DFT results

compound	symmetry	case	experiment	method	theoretical min. direct gap [eV]
Zr2TiSiO8	I-4m2	+2% biaxial strain in the (001) plane, other dimensions held	-	B3LYP	5.358
wurtzite silicon carbide	-	initialized in the wurtzite phase	SiC (3C, F-43m): smallest direct gap 6.0 eV (298 K)	AM05	3.870
zinc-blende indium phosphide	F-43m, no. 216	ε = +2.4% along [001], all other strain components zero	unstrained InP (sphalerite, F-43m): band gap 1.35 eV (at Γ)	DFT-PBEsol	0.389
molybdomenite (lead selenite)	-	biaxial ε∥ = -1.6%, (001) plane	unstrained PbSeO3 (P21/m): band gap 3.17 eV	DFT (LDA)	2.717
tetragonal ordered InP0.5As0.5	P-4m2, no. 115	-	-	DFT-HSE06	0.970
cubic ordered Cd0.5Zn0.5Ga2O4	F-43m, no. 216	pressurized to 20 GPa	-	DFT (LDA)	2.545
monoclinic GeSi2N4	Pm, no. 6	-	-	AM05	3.475
LaAlO3	I4/mcm	-	LaAlO3 (R-3c): band gap 5.6 eV (single crystal, optical measurement)	DFT-PBEsol	3.566
rhombohedral ScGa2AlO6	R3, no. 146	-	-	DFT-PBEsol	3.755
SiCO4	P2	-3.6% biaxial strain in the (010) plane	-	DFT-PBEsol	6.609
trigonal MgCd2Te3	P3m1, no. 156	-	-	LAK	1.567
Al2NCl	-	freestanding sheet	-	HSE06@PBE	3.542
rhombohedral PbCdSeTe	R3m, no. 160	-	-	DFT-HSE06	1.329
tetragonal MgSnO2	P4mm, no. 99	-	-	DFT-r2SCAN	2.350
monoclinic ordered Ba1.5Sr0.5OI2	Cm, no. 8	-	-	GLLB-SC	6.199
Na2O	Fm-3m	+2.4% biaxial strain in the (110) plane	-	HSE06@PBE	3.320
monoclinic Hf2ZrGeSi2N8	C2, no. 5	-	-	HSE06@PBE	3.071
orthorhombic Ti3N2O3	Cmcm, no. 63	pressurized to 6 GPa	-	TPSS	1.708
BiCl3	Pm-3m	+1% biaxial strain in the (001) plane	-	DFT (LDA)	1.032
tetragonal ordered PbZr0.5Ti0.5O3	P4mm, no. 99	biaxial ε∥ = -1%, (100) plane	-	HSEsol	3.935
tetragonal RbInHf2O6	I-42m, no. 121	pressurized to 4 GPa	-	AM05	1.597
hexagonal ZIS	P63mc, no. 186	uniaxial [1-100] strain of -1%	unstrained ZnIn2S4 (hexagonal, P63mc): band gap 2.4 eV (powder, UV-vis diffuse reflectance)	HSE06+D3(BJ)-ATM	1.014
tetragonal La2AsF2Cl	P4mm, no. 99	-	-	DFT-HSE06	0.866
spinel magnesium thioaluminate	-	-	MgAl2S4 (Pnma): optical gap 4.33 eV (at 13 K, by optical absorption, on a single crystal)	HSE06@PBE	3.512
rhombohedral ordered Si0.5Ge0.5	R-3m, no. 166	-	-	GW (G0W0@PBE)	1.082
ZrSnS4	-	freestanding sheet	-	DFT (LDA)	0.692
Zr2Se3Te	-	sheet	-	DFT-HSE06	0.926
hexagonal AlCd2InO5	P63/mmc, no. 194	lattice parameters set to ScCd2InO5 values	-	DFT-r2SCAN	0.714
monoclinic ordered Ge0.25Si0.75O2	C2, no. 5	-	-	HSE06@PBE	6.578
ordered W0.5Mo0.5Se2	-	freestanding sheet	-	DFT-HSE06	2.119
rhombohedral KYS2	R-3m, no. 166	-	-	HSEsol	4.044
clinopyroxene MgGeO3	C2/c	at 4.5 GPa	MgGeO3 (Pbca) at ambient pressure: optical gap 5.68 eV (polycrystal, 295 K, diffuse reflectance)	HSE06@PBE	4.437